Simulation summary

Compound	Symmetry	Case	Functional	Remark	Result	expt.
MoW3S8	P-6m2	-	r²SCAN+rVV10	-	lowest q = 0 optical phonon frequency ν_opt (minus sign if imaginary) 129.5 1/cm	-
intermetallic Hf3Ru2Au	P4/mmm, no. 123	-	MACE-MPA-0 (machine-learned potential)	-	lowest q = 0 optical phonon frequency ν_opt (minus sign if imaginary) 45.89 1/cm	-
Au3InSnBi	R3	-	PET-OMAD-S (machine-learned potential)	-	lowest q = 0 optical phonon frequency ν_opt (minus sign if imaginary) 31.99 1/cm	-
marcasite-type RuAs2	Pnnm, no. 58	+1% uniaxial strain parallel to [001]	GGA-PBEsol	-	lowest q = 0 optical phonon frequency ν_opt (minus sign if imaginary) 128.6 1/cm; average lattice thermal conductivity at 300 K 35.39 W/(m·K); direction-averaged lattice contribution to the thermal conductivity at 300 K with every element isotopically pure 37.84 W/(m·K)	unstrained RuAs2 (Pnnm): thermal conductivity 16 W/(m K) (polycrystal, 295 K, laser flash)
antiperovskite Ni3ZnC	-	-	HSE	-	lowest q = 0 optical phonon frequency ν_opt (minus sign if imaginary) 150.0 1/cm	-
intermetallic TaCuNi	P6_3/mmc, no. 194	-	GGA-PBEsol	-	lowest q = 0 optical phonon frequency ν_opt (minus sign if imaginary) -55.90 1/cm	-
PdS2Cl6	P-1, no. 2	under 3 GPa pressure	HSE06+D3	-	lowest q = 0 optical phonon frequency ν_opt (minus sign if imaginary) 61.32 1/cm	-
indium aluminum nitride In4AlN5	I-4m2, no. 119	-	GGA-PBEsol	-	lowest q = 0 optical phonon frequency ν_opt (minus sign if imaginary) 81.89 1/cm	-
Cs3RbTe2	P-4m2	-	r²SCAN	-	lowest q = 0 optical phonon frequency ν_opt (minus sign if imaginary) 37.25 1/cm	-
magnesium cadmium zinc telluride MgCd5ZnTe7	R3m, no. 160	-	r²SCAN	-	lowest q = 0 optical phonon frequency ν_opt (minus sign if imaginary) 16.99 1/cm	-
PbZn5S4Te2	Cm, no. 8	-	PET-MAD-S 1.6 (machine-learned potential)	-	lowest q = 0 optical phonon frequency ν_opt (minus sign if imaginary) 34.31 1/cm	-
Ga2Al5P4Bi3	R3m, no. 160	-	r²SCAN	metallic, and in good metals electrons carry most of the heat; the lattice part leaves out scattering by electrons, so may be too high	lowest q = 0 optical phonon frequency ν_opt (minus sign if imaginary) 26.53 1/cm; average lattice thermal conductivity at 300 K 10.43 W/(m·K); basal-plane (⊥ c) lattice thermal conductivity at T = 300 K 13.54 W/(m·K); direction-averaged lattice contribution to the thermal conductivity at 300 K with every element isotopically pure 10.48 W/(m·K)	-
intermetallic MnAgZnIn	P4mm, no. 99	uniaxially strained by -2.25% along [110], zero transverse strain	r²SCAN	-	lowest q = 0 optical phonon frequency ν_opt (minus sign if imaginary) 75.45 1/cm	-
Ga2SbSe	R-3m, no. 166	-	PET-OMat-S (machine-learned potential)	-	lowest q = 0 optical phonon frequency ν_opt (minus sign if imaginary) 59.59 1/cm	-
C6N4	P2_1/c, no. 14	under 0.5 GPa pressure	PET-OMat-S+D3(BJ) (machine-learned potential)	-	lowest q = 0 optical phonon frequency ν_opt (minus sign if imaginary) 48.90 1/cm	-
SrCaBi2O6	R3	-2.25% biaxial strain in the (10-10) plane	r²SCAN	-	lowest q = 0 optical phonon frequency ν_opt (minus sign if imaginary) 82.69 1/cm; mean electronic dielectric constant ε∞ 4.592; orientationally averaged refractive index in the long-wavelength limit 2.143	-